{"compound": "hexagonal LaHg2", "space_group": "P6/mmm, #191", "method": "DFT-LDA", "density of states within about 0.2 eV of the Fermi level [states/eV per atom]": 0.678, "mean Fermi velocity [10⁵ m/s]": 5.605}
{"compound": "AsS", "space_group": "Fm-3m", "method": "GGA-PBEsol", "remark": "doubtful", "density of states within about 0.2 eV of the Fermi level [states/eV per atom]": 0.679, "mean Fermi velocity [10⁵ m/s]": 11.28}
{"compound": "trigonal ordered In0.5Ga0.5As0.5Sb0.5", "space_group": "P3m1, #156", "system": "+1% biaxial strain in the (0001) plane", "method": "LDA+SOC", "density of states within about 0.2 eV of the Fermi level [states/eV per atom]": 0.110}
{"compound": "HfSnSe2Te2", "system": "two-dimensional crystal", "method": "GGA-PBE", "remark": "doubtful", "density of states within about 0.2 eV of the Fermi level [states/eV per atom]": 0.189}
{"compound": "PtNiTe2", "space_group": "P-3m1", "system": "+1.5% uniaxial strain along [1-100]", "method": "r²SCAN", "density of states within about 0.2 eV of the Fermi level [states/eV per atom]": 0.620}
{"compound": "HfTaTe4", "system": "two-dimensional crystal, +1% biaxial strain in its plane", "method": "DFT-LDA", "density of states within about 0.2 eV of the Fermi level [states/eV per atom]": 0.511}
{"compound": "trigonal Cd3PBi", "space_group": "P3m1, #156", "system": "at 2 GPa", "method": "revPBE+D3(BJ)", "density of states within about 0.2 eV of the Fermi level [states/eV per atom]": 0.302}
{"compound": "FeNiCdZn", "space_group": "Pmm2", "system": "+2.4% biaxial strain in the (001) plane, other dimensions held", "method": "revPBE", "density of states within about 0.2 eV of the Fermi level [states/eV per atom]": 0.683, "mean Fermi velocity [10⁵ m/s]": 3.123, "spin polarisation near the Fermi level [%]": -53.96, "largest spin moment on one atom [μB]": 2.821}
{"compound": "rhombohedral Si5C3Ge2", "space_group": "R3m, #160", "system": "+0.5% biaxial strain in the (0001) plane", "method": "GFN1-xTB (tight binding)", "density of states within about 0.2 eV of the Fermi level [states/eV per atom]": 0.180}
{"compound": "In2Te3 (indium(III) telluride)", "system": "two-dimensional crystal, +1.5% biaxial strain in its plane", "method": "DFT-LDA", "density of states within about 0.2 eV of the Fermi level [states/eV per atom]": 0.427, "energy relative to the unstrained cell [meV/atom]": 3.541, "mean in-plane stress, positive in tension [N/m]": 1.214}
{"compound": "rutile NbO2", "space_group": "P42/mnm", "method": "WC", "density of states within about 0.2 eV of the Fermi level [states/eV per atom]": 0.516}
{"compound": "rhombohedral CoAl (cobalt aluminide)", "space_group": "R-3m, #166", "system": "on the lattice of AgAl", "method": "GGA-PBE", "density of states within about 0.2 eV of the Fermi level [states/eV per atom]": 0.925, "spin polarisation near the Fermi level [%]": -52.86, "largest spin moment on one atom [μB]": 1.695, "Drude plasma energy (mean over directions) [eV]": 5.152, "Drude plasma energy (in the basal plane) [eV]": 5.087, "Drude plasma energy (along c) [eV]": 5.278}
{"compound": "NbTaC2", "space_group": "P4/mmm", "method": "GGA-PBEsol", "density of states within about 0.2 eV of the Fermi level [states/eV per atom]": 0.330, "mean Fermi velocity [10⁵ m/s]": 8.757}
{"compound": "rock-salt chromium nitride", "method": "AM05", "remark": "not the ground state", "density of states within about 0.2 eV of the Fermi level [states/eV per atom]": 0.847, "mean Fermi velocity [10⁵ m/s]": 3.379, "spin polarisation near the Fermi level [%]": 24.07, "largest spin moment on one atom [μB]": 1.322, "experiment": "ordered moment = 2.4 μB (for Cr, in the orthorhombic phase below the Néel point, by neutron diffraction)"}
{"compound": "orthorhombic MnCoNi2B2", "space_group": "Fmm2, #42", "method": "rVV10", "density of states within about 0.2 eV of the Fermi level [states/eV per atom]": 0.872, "spin polarisation near the Fermi level [%]": -1.43, "largest spin moment on one atom [μB]": 1.990}
{"compound": "S", "space_group": "C2/m", "method": "DFT-LDA", "density of states within about 0.2 eV of the Fermi level [states/eV per atom]": 0.395, "mean Fermi velocity [10⁵ m/s]": 4.641}